Calculated properties

We ran DFT (LDA) on an isolated sheet of WO2 and found that its EA is 5.12 eV.
We ran DFT-PBE on Pd (space group Fm-3m) and found that its volume per atom is 15.5 Å^3/atom. In experiments on it, the volume is 14.71 Å³/atom (diffraction).
We ran DFT-PBE on orthorhombic NiInBr3 (space group Pnma, orthorhombic) (remark: doubtful: it includes the strain energy of another functional's geometry) and found that its formation energy from the elements is -0.54 eV per atom.
When TaWGe2 (space group R-3m) is calculated with DFT-PBE, the crystallographic density Dx is 11.99 g/cm3, the mean NN distance is 2.592 Å, the length of lattice vector a is 3.698 Å, the lattice constant c is 17.89 Å and the ⟨d⟩ from the Ge site to its 6 NNs is 2.605 Å.
We ran DFT-PBE on delta-TaN (space group Fm-3m) and found that its DOS within ~0.4 eV of EF is 0.400 states/eV per atom and its highest Γ-point phonon frequency of the simulation cell is 434.8 cm-1.
We ran DFT-PBE on ScBN2 (space group C2/m) (+2.4% biaxial strain in the (001) plane, other dimensions held) and found that its mean NN distance is 1.681 Å, its minimum first-shell coordination distance d_min of N is 1.433 Å and its distance from N to its farthest first-shell neighbor is 1.596 Å.
When trigonal Al3YLa2O9 (space group P-3m1, trigonal) ([11-20] axis strained uniaxially by -0.8%) is calculated with DFT (r2SCAN), the mean lateral strain ε_lat is 0.173 %.
When tetragonal HgCd2SSe2 (space group I-4m2, tetragonal) is calculated with revPBE+D3(BJ), the calculated E_gap is 0.24 eV.
We ran DFT (r2SCAN) on trigonal AlCuIr (space group P3m1, trigonal) and found that its density of states at the Fermi level is 0.378 states/eV per atom and its average Fermi velocity is 6.083 10⁵ m/s.
We ran MACE-MPA-0 (machine-learned potential) on cubic TcN (space group Pm-3m, cubic) and found that its volume per atom is 11.1 Å^3/atom.
We ran PET-OMat-S (machine-learned potential) on β-FeB and found that its volume per atom is 8.0 Å^3/atom. In the lab, it shows a volume of 8.23 Å³/atom (300 K, diffraction).
We ran vdW-DF-cx on V2SSe3 (space group P3m1) and found that its DOS within ~0.2 eV of EF is 0.488 states/eV per atom, its spin polarisation of the electronic states near the Fermi level is -25.45 % and its largest on-site spin moment is 0.786 μB.
When tetragonal SnTiPb2O6 (space group P4/mmm, tetragonal) is calculated with DFT-PBE, the calculated minimum direct energy gap is 1.853 eV.
We ran DFT-PBE on ZnTe (space group R3m) and found that its formation energy from the elements is -0.46 eV per atom. Experimentally, ZnTe (zincblende (B3), F-43m) has a formation enthalpy of -120 kJ/mol (298 K).
When In2GaAlO6 (space group P-6m2) is calculated with HSE06@PBE, the calculated minimum direct energy gap is 3.766 eV.
When a sheet of HfSeO (+2% biaxial strain in its plane) is calculated with DFT-PBEsol (remark: doubtful), the IP is 3.74 eV.
When hexagonal AlP (space group P63mc, hexagonal) (under 10 GPa) is calculated with DFT (LDA), the length of lattice vector a is 3.723 Å, the lattice constant c is 6.126 Å, the crystallographic density Dx is 2.618 g/cm3, the mean NN distance is 2.283 Å and the ⟨d⟩ from the Al site to its 4 NNs is 2.285 Å. Measurements on AlP (cubic, F-43m) at ambient pressure find a density of 2.4 g/cm³ (300 K).
We ran rSCAN on monoclinic HfZrSi2 (space group Pm, monoclinic) (cell parameters taken from ZrTiSi2) and found that its calculated E_gap is 0.00 eV.
When TiWCo6 (space group P4/mmm) (+0.75% biaxial strain in the (001) plane) is calculated with DFT-PBE, the ε⊥ (normal to the (001) plane) is -0.706 %.
When tetragonal ScZnRbN2 (space group P-4m2, tetragonal) is calculated with DFT-PBE, the volume per atom is 19.5 Å^3/atom.
When InAl3O6 (space group Cm) (+1% biaxial strain in the (001) plane, other dimensions held) is calculated with mBJ, the calculated minimum direct energy gap is 5.026 eV.
We ran rigid-ion Morse (force field) on tetragonal Sn2ZrBa3O9 (space group P4/mmm, tetragonal) and found that its elastic constant C44 is 91.97 GPa, its Poisson's ratio νH in the Hill approximation is 0.251, its aggregate compressional wave velocity VP is 6.534 km/s, its speed of sound (shear waves, polycrystal) is 3.767 km/s and its θD from the mean sound velocity is 513.0 K.
We ran GFN1-xTB (tight binding) on trigonal PbGe7 (space group P3m1, trigonal) (remark: without LO-TO splitting) and found that its highest-frequency Γ mode without LO–TO splitting is 224 cm-1.
We ran DFT-PBE on cubic VNb (space group Pm-3m, cubic) and found that its elastic constant C44 is 12.84 GPa, its Poisson's ratio νH in the Hill approximation is 0.433, its aggregate compressional wave velocity VP is 5.276 km/s, its speed of sound (shear waves, polycrystal) is 1.814 km/s and its θD from the mean sound velocity is 243.8 K. As measured, Nb0.5V0.5 (alloy, Im-3m) has a Debye temperature of 305 K (calorimetric). As measured, VNb (alloy, Im-3m) has a Poisson's ratio of 0.381 (Hill average of constants from in-situ neutron diffraction).